Computed values

With PBEsol, we obtain for YbMg2Sb2 (P-3m1) (-1.5% biaxial strain in the (0001) plane) (remark: without LO-TO splitting) a highest optical phonon frequency at Γ of 254 cm-1.

Calculations on AsGaInSb (Pmm2) (under biaxial strain of +1.2% in the (001) plane) with PBE (remark: without LO-TO splitting) yield a highest optical phonon frequency at Γ of 209 cm-1.

Calculations on Pb2SSe (P4/nmm) with r2SCAN+rVV10 (remark: without LO-TO splitting) yield a highest optical phonon frequency at Γ of 188 cm-1.

With GFN1-xTB (tight binding), we obtain for C6Si5Sn (P3m1) (remark: without LO-TO splitting) a highest optical phonon frequency at Γ of 880 cm-1.

Calculations on Au2Se4SnZn (I-42m) with MACE-MPA-0 (machine-learned potential) (remark: without LO-TO splitting) yield a highest optical phonon frequency at Γ of 185 cm-1.

With MACE-MPA-0+D3(BJ) (machine-learned potential), we obtain for ordered Mg0.5Zn0.5I2 (P2/m) (remark: without LO-TO splitting) a highest optical phonon frequency at Γ of 243 cm-1.

Calculations on wurtzite ClLi with PBEsol (remark: without LO-TO splitting) yield a highest optical phonon frequency at Γ of 373 cm-1. In experiments on ClLi (Fm-3m), the highest zone-centre phonon is 201 cm⁻¹ (film, far-infrared transmission).

With PBE, we obtain for F2N2TaY (P-4m2) (remark: without LO-TO splitting) a highest optical phonon frequency at Γ of 585 cm-1.

With PET-MAD-S 1.6+D3(BJ) (machine-learned potential), we obtain for γ-InSe (R3m) (+1% biaxial strain in the (0001) plane, other dimensions held) (remark: without LO-TO splitting) a highest optical phonon frequency at Γ of 229 cm-1. As measured, unstrained InSe (gamma (layered), R3m) has a highest zone-centre phonon of 227 cm⁻¹ (Raman).

With PET-OMAD-S (machine-learned potential), we obtain for AlB5P6 (Cm) (remark: without LO-TO splitting) a highest optical phonon frequency at Γ of 785 cm-1.

Calculations on CdMg3SeTe3 (Pmm2) with PBEsol (remark: without LO-TO splitting) yield a highest optical phonon frequency at Γ of 276 cm-1.

With GFN1-xTB (tight binding), we obtain for CaF2-type NiSi2 (+1.2% [001] uniaxial strain) (remark: without LO-TO splitting) a highest optical phonon frequency at Γ of 195 cm-1.